Computed values

| compound | symmetry | case | method | remark | result | experiment |
|---|---|---|---|---|---|---|
| ZrSn2S2Se4 | C2/m, no. 12 | P = 2 GPa | optB86b-vdW | doubtful: the gap is so narrow that the bands may be crossed or inverted | theoretical smallest valence-to-conduction band gap at the same k-point 0.436 eV | - |
| Mg2AgAlTe4 | I-42m, no. 121 | - | r2SCAN+D3(BJ) | - | theoretical smallest valence-to-conduction band gap at the same k-point 2.306 eV | - |
| Ag2GaBS4 | I-4, no. 82 | - | PBEsol+D3 | - | theoretical smallest valence-to-conduction band gap at the same k-point 1.981 eV | - |
| CsRb2PF6 | R3, no. 146 | - | CAM-B3LYP | - | theoretical smallest valence-to-conduction band gap at the same k-point 9.182 eV; Voigt–Reuss–Hill shear modulus 2.44 GPa; isotropic Young's modulus in the Voigt–Reuss–Hill (VRH) scheme 6.80 GPa; elastic constant C11 18.27 GPa; elastic constant C12 13.93 GPa; elastic constant C13 4.20 GPa | - |
| Al3BN4 | P-43m, no. 215 | under biaxial strain of +0.5% in the (110) plane | r2SCAN meta-GGA | - | theoretical smallest valence-to-conduction band gap at the same k-point 3.903 eV | - |
| rock-salt ZnO | Fm-3m, no. 225 | +1.5% strain applied along the [001] axis | HSE06 hybrid DFT | - | theoretical smallest valence-to-conduction band gap at the same k-point 3.765 eV | unstrained ZnO (P63mc): band gap = 3.44 eV (0 K, direct) |
| ordered Sc0.25Al0.75N | P3m1, no. 156 | under biaxial strain of -1% in the (0001) plane | r2SCAN+rVV10 | - | theoretical smallest valence-to-conduction band gap at the same k-point 3.312 eV | - |
| In3Ga3Al2Sb8 | R3m, no. 160 | - | HSE06 hybrid DFT | - | theoretical smallest valence-to-conduction band gap at the same k-point 0.421 eV | - |
| SrLa2S2F4 | I4/mmm | - | HISS | - | theoretical smallest valence-to-conduction band gap at the same k-point 3.135 eV | - |
| ScGaAl2N4 | Pm, no. 6 | under biaxial strain of -1.5% in the (100) plane | DD-RSH-CAM | - | theoretical smallest valence-to-conduction band gap at the same k-point 5.094 eV | - |
| Al6PAs3Sb2 | P3m1 | on the lattice of Ga6PAs3Sb2 | r2SCAN meta-GGA | - | theoretical smallest valence-to-conduction band gap at the same k-point 0.959 eV | - |
| SiC | P42/mnm, no. 136 | -3% strain applied along the [100] axis | evGW@r2SCAN | - | theoretical smallest valence-to-conduction band gap at the same k-point 3.797 eV | unstrained SiC (3C, F-43m): smallest direct gap = 6.0 eV (298 K) |
| Al6Si5 | R-3c, no. 167 | - | evGW0@r2SCAN | - | theoretical smallest valence-to-conduction band gap at the same k-point 1.221 eV | - |
| BaZrN2 | P4/nmm | - | HISS | - | theoretical smallest valence-to-conduction band gap at the same k-point 2.630 eV | smallest direct gap = 1.99 eV (298 K, diffuse reflectance) |
| Li2TlAsI6 | R-3, no. 148 | -1% strain applied along the [0001] axis | GW (G₀W₀@PBE) | - | theoretical smallest valence-to-conduction band gap at the same k-point 2.916 eV | - |
| wurtzite MgSe | P63mc, no. 186 | under biaxial strain of -2.4% in the (10-10) plane | HSE06 hybrid DFT | - | theoretical smallest valence-to-conduction band gap at the same k-point 3.664 eV | unstrained MgSe (zincblende, F-43m): band gap = 4.0 eV |